Calculated properties

compound, space group, case, functional, calculated E_g [eV], observed
IrAsTe, Pmn2_1, -, DFT-LDA, 0.00, -
ZrSi3Ge4, R3m, -, HSE12s+SOC, 0.38, -
MgSnBr6, R-3, -1.5% (0001) biaxial strain, HISS+SOC, 2.74, -
AgHg2GaTe4, I-42m, -, HSE06 hybrid DFT, 0.56, -
AgZn2InSe4, I-42m, in the AgZn2InS4 lattice, PBEsol+D3(BJ), 1.02, -
barium silicide, P-3m1, in the CaSi2 lattice, DFT-LDA, 0.00, "unstrained BaSi2 (phase not stated): band gap = 1.3 eV (indirect, approximate)"
ordered Sc0.5Ga0.25Al0.25N, P4/mmm, +2.4% (001) biaxial strain, HSE06 hybrid DFT, 1.56, -
cadmium(II) telluride, R3m, -, DFT (PBEsol), 0.68, CdTe (F-43m): band gap = 1.5 eV (bulk)
NbTi2Ru, P4/mmm, -, HSE06 hybrid DFT, 0.00, -
WTiSi2, P4mm, -, HSE06 hybrid DFT, 0.00, -
Zn5S2Se3, Imm2, -1.2% uniaxial strain along [010], r2SCAN50, 5.33, "ZnS0.4Se0.6 (alloy, F-43m): band gap = 2.83 eV (film, optical transmittance)"
ordered TaGe0.5Si1.5, P4/nmm, -, HISS, 0.00, "TaGe0.5Si1.5 (alloy): band gap = 0 eV (metallic, no gap)"
RbAuF6, R-3m, -, HSE06 hybrid DFT, 4.68, -
RbCd2BO3Br2, R32, in the RbZn2BO3Br2 lattice, PBEsol0, 4.71, -
lead monoselenide, R-3m, -, rev-vdW-DF2, 0.49, PbSe (Fm-3m): band gap = 0.28 eV (300 K)
matlockite PbFCl, -, -, RS-DDH, 5.12, "optical gap = 4.59 eV (single crystal, transmission edge)"